DFT results

## Y2CF2 (P-3m1)
LDA results
volume per atom: 14.0 Å³ per atom

## Lu6TeS12 (R-3, rhombohedral)
PET-OMat-S (machine-learned potential) results
lowest optical phonon frequency at Γ (imaginary shown as negative): 56.43 cm⁻¹

## TiW2Ru (Immm)
HSE06 results
formation energy per atom: -0.24 eV atom⁻¹

## Ba3MgN2O (P4/mmm)
PBE0 results
calculated E_gap: 1.46 eV

## VGeW (I4mm)
SevenNet-l3i5 (machine-learned potential) results
remark: without LO-TO splitting
ω_max(Γ): 223 cm⁻¹

## GeSi10C (P3m1, trigonal), +1.5% biaxial strain in the (11-20) plane, other dimensions held
r2SCAN results
lowest optical phonon frequency at Γ (imaginary shown as negative): 70.00 cm⁻¹

## HfTiSe4 (P2/m), at 1 GPa
r2SCAN+D3(BJ)+SOC results
volume per atom: 22.8 Å³ per atom

## cinnabar-type mercury selenide
HSEsol results
volume per atom: 25.7 Å³ per atom
experiment: HgSe (F-43m): volume = 27.98 Å³/atom (diffraction)

## Pb2CdS2Se (Cm, monoclinic)
HSE06 results
calculated E_gap: 1.37 eV

## CaMgLuWO6 (Cm, monoclinic)
SevenNet-0 (machine-learned potential) results
B0: 148 GPa

## LuMoO4Cl (P-1, triclinic)
PBEsol results
volume per atom: 16.6 Å³ per atom

## YTiRuAg (P4mm, tetragonal)
HSE06 results
remark: without LO-TO splitting
ω_max(Γ): 279 cm⁻¹